DFT results

TiSi<sub>3</sub>C<sub>4</sub> [Amm2], +2% equibiaxial strain in (001) by PBEsol+DMFT => largest lasting moment of a d shell in the paramagnet 0.000 μB, largest instantaneous moment of a d shell 1.433 μB
MnCa<sub>2</sub>TeO<sub>6</sub> [Fm-3m] by HSE12 (remark: not the ground state) => calculated band gap 2.77 eV
Pt<sub>2</sub>Mg<sub>2</sub>Ca [I4/mmm], at the lattice parameters of CaMg<sub>2</sub>Au<sub>2</sub> by DFT-PBEsol => density of states within about 0.2 eV of the Fermi level 0.369 states/eV per atom, Drude plasma energy (mean over directions) 5.120 eV, Drude plasma energy (in the basal plane) 4.136 eV, Drude plasma energy (along c) 6.665 eV, resistivity times mean free path, ρλ (mean over directions) 15.19 10⁻¹⁶ Ω m², resistivity times mean free path, ρλ (in the basal plane) 22.80 10⁻¹⁶ Ω m²
Sr4Mg2Sb3As [Cm] by HSE12s+SOC => calculated smallest direct gap 1.413 eV
Hf2Al [P63/mmc] by DFT-r2SCAN => lowest optical phonon at the zone centre (negative if imaginary) 82.48 cm⁻¹
Si7C [I-42m], at 2.5 GPa by DFT-r2SCAN (remark: without LO-TO splitting) => top optical phonon 712 cm-1
BiBa<sub>2</sub>SbO<sub>6</sub> [C2/m] by DFT (LDA) => volume 15.4 Å³/atom; vs experiment: volume 15.54 Å³/atom (diffraction)
CuTi<sub>2</sub>Ge [P4/mmm], -0.5% equibiaxial strain in (001) by optB88-vdW => density of states within about 0.2 eV of the Fermi level 1.007 states/eV per atom, mean Fermi velocity 2.595 10⁵ m/s, energy relative to the unstrained cell 0.261 meV/atom, mean in-plane stress, positive in tension -0.512 GPa